## Fe2As (P4/nmm)
HSE results
spin moment at the Fe site: 3.47 Bohr magnetons
lab value: ordered moment 1.28 μB (Cu2Sb type, for Fe, site M(I))

## BaFeSi4O10 (P4/ncc)
revPBE results
spin moment at the Fe site: 3.35 Bohr magnetons

## cubanite (CuFe₂S₃) (Pnma)
BLYP results
spin moment at the Fe site: 2.86 Bohr magnetons
lab value: ordered moment 3.2 μB (for Fe, roughly)

## CsCl-type FeAl
BEEF-vdW results
spin moment at the Fe site: 1.34 Bohr magnetons
lab value: ordered moment 0 μB (for Fe)

## calcite-type FeBO3 (R-3c)
revTPSS results
spin moment at the Fe site: 3.79 Bohr magnetons
lab value: ordered moment 4.7 μB (for Fe, 77 K)

## szomolnokite (FeSO₄·H₂O) (C2/c)
HSEsol results
spin moment at the Fe site: 3.46 Bohr magnetons

## B20 FeGe (P2₁3)
AM05 results
spin moment at the Fe site: 1.08 Bohr magnetons
lab value: ordered moment 1 μB (cubic B20, for Fe, quoted from earlier work)

## cubic Fe₂MnGa (Fm3̄m)
rVV10 results
spin moment at the Fe site: 0.00 Bohr magnetons
spin moment at the Mn site: 2.17 Bohr magnetons

## FeOCl (Pmmn)
BLYP results
remark: it relaxed far from the starting structure
spin moment at the Fe site: 3.40 Bohr magnetons

## beta-FeB (Pnma)
LAK results
spin moment at the Fe site: 2.79 Bohr magnetons
lab value: ordered moment 1.1 μB (for Fe, 4 K, magnetisation)

## hexagonal Fe₂(SeO₃)₃ (P6₃/m)
r2SCAN+D3 results
remark: D3 may have made this false
spin moment at the Fe site: 3.83 Bohr magnetons

## Fe2P (P-62m)
BLYP results
spin moment at the Fe site: 2.22 Bohr magnetons
lab value: ordered moment 0.92 μB (single crystal, for Fe, 77 K, polarized neutron diffraction at liquid-nitrogen temperature)